Calculated properties

Q: What does PBE give for LiBOF₂ (space group Cmc2₁)?
A: The net magnetization is 0.00 μB/atom.

Task: estimate the r2SCAN result for MgNbCo2 (space group Fm-3m).
Answer: net magnetization 0.00 μB/atom

Task: estimate the r2SCAN result for YFe₂Co₂ (space group I4/mmm).
Answer: net magnetization 1.55 μB/atom

Q: What does r2SCAN give for Rb₃RhO₄ (space group I4/mmm)?
A: The net magnetization is 0.50 μB/atom.

Q: What does r2SCAN give for ThFeCo₄ (space group P-6m2)?
A: The net magnetization is 1.38 μB/atom.

Q: What does r2SCAN give for TlAcS₄ (space group P4/nbm)?
A: The net magnetization is 0.00 μB/atom.

Q: What does r²SCAN+U give for KMnI3 (space group Pnma)?
A: The net magnetization is 0.00 μB/atom.

As measured, MgFe2O4 (Fd-3m) has a saturation moment per atom of 0.157 μB (spinel, 0 K).
Q: What does r²SCAN+U give for magnesium ferrite (space group Fd-3m)?
A: The net magnetization is 0.00 μB/atom.

Task: estimate the r2SCAN result for HfTaCo2 (space group Fm-3m).
Answer: net magnetization 0.73 μB/atom

Q: What does r2SCAN give for Eu₂InC (space group P4/mmm)?
A: The net magnetization is 1.82 μB/atom.

Q: What does PBE give for CsPrS₂ (space group P6₃/mmc) (remark: 4f moments left out)?
A: The net magnetization is 0.00 μB/atom.

Q: What does PBE give for La₂CuAu₂ (space group P4/mbm)?
A: The net magnetization is 0.00 μB/atom.

As measured, LaMnSi2 (Cmcm) has a saturation moment per atom of 0.45 μB (powder, 4.2 K, magnetisation extrapolated to infinite field).
Q: What does PBE give for LaMnSi₂ (space group Cmcm)?
A: The net magnetization is 0.47 μB/atom.

Q: What does r²SCAN+rVV10 give for rhenium(IV) chloride (space group Fdd2)?
A: The net magnetization is 0.00 μB/atom.

Q: What does r2SCAN give for CaNi₅GeSi₂ (space group Cmcm)?
A: The net magnetization is 0.00 μB/atom.

Task: estimate the r2SCAN result for Ba3Ir2H12 (space group P-3m1).
Answer: net magnetization 0.00 μB/atom

Q: What does r²SCAN+U give for CrTiO₄ (space group I4₁md)?
A: The net magnetization is 0.33 μB/atom.

Q: What does r2SCAN give for TiCrNi₃Si (space group R3m)?
A: The net magnetization is 0.00 μB/atom.

Q: What does r²SCAN+rVV10 give for Mg₃I₂Cl₄ (space group C2/m)?
A: The net magnetization is 0.00 μB/atom.

Q: What does r2SCAN give for HgMn₂O₄ (space group I4₁/amd)?
A: The net magnetization is 0.00 μB/atom.

Task: estimate the r²SCAN+U result for Sr3Cr10O16 (space group Pmm2) (remark: the magnetic order is undecided).
Answer: net magnetization 0.00 μB/atom

Task: estimate the optB86b-vdW result for dicesium telluride (space group Fm-3m).
Answer: net magnetization 0.00 μB/atom

Task: estimate the r²SCAN+rVV10 result for Mg₃GeSe₄ (space group I4/mmm).
Answer: net magnetization 0.00 μB/atom

Q: What does r2SCAN give for CaReO3 (space group R-3c)?
A: The net magnetization is 0.00 μB/atom.